First-principles data

Compound; Space group; Case; Theory; Remark; Result; lab value
Li3Cl2Br; I4/mmm; -; LDA; -; "Hill shear modulus 25.91 GPa; Young's modulus (Voigt–Reuss–Hill average) 62.74 GPa; single-crystal elastic constant C11 69.96 GPa; single-crystal elastic constant C12 21.03 GPa; single-crystal elastic constant C13 17.09 GPa; single-crystal elastic constant C33 75.34 GPa"; -
TiIrSi2; Pmc21; -; r²SCAN; -; mean density of states in a window of roughly ±0.2 eV centred on EF 0.570 states/eV per atom; -
GeSiO4 (100) surface; P21; 4.3 Å slab; HSE06@PBE; -; ionisation energy 9.72 eV; -
CdHgSSe (11-20) surface; P3m1; 6.3 Å slab; MACE-MPA-0 (machine-learned potential); -; specific surface energy 0.20 J/m2; -
FePdSnPb3; C2; -; PBEsol; -; "mean density of states in a window of roughly ±0.4 eV centred on EF 0.725 states/eV per atom; spin polarisation of the electronic states near the Fermi level -37.18 %; maximum local spin moment 2.451 Bohr magnetons; E_mix (ref. FePdPb4 and FePdSn4, both I422) 15.72 meV atom⁻¹"; -
SnGeO4 (100) surface; P-421m; 9.2 Å slab; HSE06@PBE; -; ionisation energy 9.37 eV; -
RbLiS; P4/nmm; -; PBEsol; -; "unit-cell parameter a 4.375 angstrom; unit cell dimension c 7.195 angstrom; crystal density 3.002 g/cm³; average nearest-neighbor distance ⟨dNN⟩ 2.785 angstrom; shortest interatomic distance 2.535 angstrom"; a = 4.424, c = 7.255 Å (diffraction)
CoAuAs2S2; P21; -; MACE-MPA-0 (machine-learned potential); -; lowest zone-center optical phonon frequency (negative if imaginary) 82.99 cm⁻¹; -
Zr3Ge3N8; R3; neutral V_{N} center (next to 1 Ge), 28-atom supercell, elemental reference states; PBE; doubtful: it includes the strain energy of another functional's geometry; formation enthalpy 1.75 eV; -
antimony selenide; Pnma; -; PBE+D3; -; V/N 27.7 Å3/atom; volume = 26.92 Å³/atom (diffraction)
SnPb3S2Se2; -; sheet; HSE06@PBE; doubtful; ionisation energy 4.73 eV; -
Pb3SnO4; Pm; sheet, 1 layer; vdW-DF-C09; -; calculated E_gap 2.29 eV; -
YTh3P7Cl; Cm; distant dopant pair; r2SCAN+SOC; -; mean density of states in a window of roughly ±0.4 eV centred on EF 0.198 states/eV per atom; -
HfZr3C3N; C2/m; -; PBE; -; calculated E_gap 0.00 eV; -
alpha-germanium telluride (11-20) surface; -; 8.3 Å slab; HSE06@PBE; -; ionisation energy 4.71 eV; -
TaMo2SnSe6S2; P-6m2; -; PBE+D3(BJ); -; V/N 20.6 Å3/atom; -
WMoGeSi3; P4mm; neutral V_{Si} center (next to 1 Ge, 1 Mo, 4 Si and 4 W), supercell of 24 atoms; LDA; -; "mean outward relaxation of the nearest neighbours around the defect -0.033 angstrom; maximum atomic displacement in the host lattice 0.178 angstrom"; -
W4MoSi10; Fmmm; Ti substituting for W (site 1 of 2), 1 in 12; PET-OMat-S (machine-learned potential); -; ΔE_sub -0.36 eV; -
TaNbS2Se2; P3m1; -; PBE+D3(BJ); doubtful; mean density of states in a window of roughly ±0.4 eV centred on EF 0.668 states/eV per atom; -
GeSi5; P3m1; neutral V_{Si} center (site 3 of 5), supercell of 24 atoms; PBE; -; "calculated maximum gap around the Fermi energy 0.679 eV; calculated E_gap (HOMO-LUMO) 0.679 eV"; -
TaWS4; P-6m2; P substituting for S (next to 3 Ta), under +1% of biaxial strain in the (0001) plane, 25% P; TPSS; doubtful: the average over energy may be far from the value at the Fermi level itself, and can even change the other way; mean density of states in a window of roughly ±0.4 eV centred on EF 0.407 states/eV per atom; -
NbW2MoS8; P3m1; neutral V_{W} center (site 1 of 2), 36-atom supercell, elemental reference states; PET-OMAD-S (machine-learned potential); doubtful: it includes the strain energy of another functional's geometry; formation enthalpy 6.07 eV; -
WMoSSe3; P3m1; neutral W_{Se} center (site 2 of 3), 24-atom supercell, elemental reference states; revPBE; doubtful: it includes the strain energy of another functional's geometry; formation enthalpy 5.49 eV; -
BiSbTe3; C2/m; atomically thin sheet, 1-layer-thick film; PBE+D3; -; ionisation energy 5.17 eV; -